DFT results

compound & space group & system & functional & remark & result & experimental value \\
\hline
wurtzite InN & P63mc & - & r2SCAN & - & cell volume per atom 15.6 Å^3/atom & volume 15.39 Å³/atom (diffraction) \\
ZrW$_{2}$TiSi$_{4}$ & Pmm2, no. 25 & on the lattice of TiW2NbSi4 & LDA & - & mean distance to the closest neighbouring atom 2.528 Å; average nearest-neighbor distance at the 12-coordinate Zr site 2.809 Å & - \\
ordered Ga$_{0.5}$Al$_{0.5}$N & P3m1, no. 156 & P3m1 order with 33% unlike pairs & MACE-MPA-0 (machine-learned potential) & - & configurational energy relative to the ordered P3m1 structure containing 17% unlike pairs 1.484 meV per atom & - \\
zinc-blende GaSb & F-43m & +1.6% uniaxial strain along [001] & PBE & without LO-TO splitting & highest-frequency Γ mode without LO–TO splitting 215 cm^-1 & unstrained GaSb (zinc blende, F-43m): highest zone-centre phonon 225.6 cm⁻¹ (Raman scattering) \\